{"formula": "GdLuMn2I", "sg": "P63mc", "xc": "r²SCAN+rVV10", "V/N [Å³/atom]": 23.9}
{"formula": "hexagonal AuCaSb", "sg": "#186", "xc": "DFT (PBEsol)", "V/N [Å³/atom]": 23.7, "experiment": "AuCaSb (P63/mmc): volume = 23.85 Å³/atom (diffraction)"}
{"formula": "triclinic Cs₅S₄Sb", "sg": "#1", "xc": "r²SCAN+rVV10", "V/N [Å³/atom]": 43.9}
{"formula": "NaLu2NbO6", "sg": "R3", "xc": "HSE06 hybrid DFT", "V/N [Å³/atom]": 13.0}
{"formula": "tetragonal GeLi₂PbS₄", "sg": "#121", "xc": "DFT (PBE)", "V/N [Å³/atom]": 21.4}
{"formula": "NaCl-type barium selenide", "xc": "r²SCAN+rVV10", "V/N [Å³/atom]": 36.1, "experiment": "volume = 35.94 Å³/atom (diffraction)"}
{"formula": "UFe4P12", "sg": "Im-3", "xc": "r2SCAN meta-GGA", "V/N [Å³/atom]": 13.7}
{"formula": "TiCrGe", "sg": "P-62m", "xc": "DFT (PBE)", "V/N [Å³/atom]": 14.6}
{"formula": "hexagonal CaHgIn", "sg": "#194", "xc": "r2SCAN meta-GGA", "V/N [Å³/atom]": 25.7}
{"formula": "monoclinic BrCl₅Pt₃", "sg": "#5", "xc": "rev-vdW-DF2", "V/N [Å³/atom]": 23.7}
{"formula": "cubic Cl₂CsK", "sg": "#225", "xc": "r²SCAN0", "V/N [Å³/atom]": 31.7}
{"formula": "rhombohedral CoF₆Na", "sg": "#166", "xc": "r²SCAN+U", "V/N [Å³/atom]": 11.9}
{"formula": "tetragonal Al₂BeSe₄", "sg": "#82", "xc": "HSEsol", "V/N [Å³/atom]": 21.7}
{"formula": "Ra2Sr(O2)3", "sg": "C2/m", "xc": "HSE06 hybrid DFT", "V/N [Å³/atom]": 16.7}
{"formula": "orthorhombic BCsLi₂S₃", "sg": "#59", "xc": "r2SCAN meta-GGA", "V/N [Å³/atom]": 21.2, "experiment": "BCsLi2S3 (Pnma): volume = 23.10 Å³/atom (diffraction)"}
{"formula": "cubic lithium bismuthide", "sg": "#223", "xc": "DFT (PBE)", "V/N [Å³/atom]": 19.4}
{"formula": "tetragonal Br₆CuRb₂Sb", "sg": "#87", "xc": "HSEsol", "V/N [Å³/atom]": 30.8}
{"formula": "Mg3Pb", "sg": "Pm-3m", "xc": "r2SCAN meta-GGA", "V/N [Å³/atom]": 23.2}
{"formula": "monoclinic CsO₆PS", "sg": "#11", "xc": "r²SCAN+rVV10", "V/N [Å³/atom]": 14.3}
{"formula": "monoclinic CrKO₇V₂", "sg": "#13", "xc": "r²SCAN+U", "V/N [Å³/atom]": 12.0}
{"formula": "KBBr4", "sg": "Pmn21", "xc": "DFT (PBE)", "V/N [Å³/atom]": 35.4}
{"formula": "Cs2LiMnCl6", "sg": "P4/mmm", "xc": "r²SCAN+U+rVV10", "V/N [Å³/atom]": 25.8}
{"formula": "tetragonal FeMn₂Si", "sg": "#119", "xc": "r2SCAN meta-GGA", "V/N [Å³/atom]": 11.9}
{"formula": "Na2SnGeSe4", "sg": "P2/m", "xc": "r²SCAN+rVV10", "V/N [Å³/atom]": 23.4}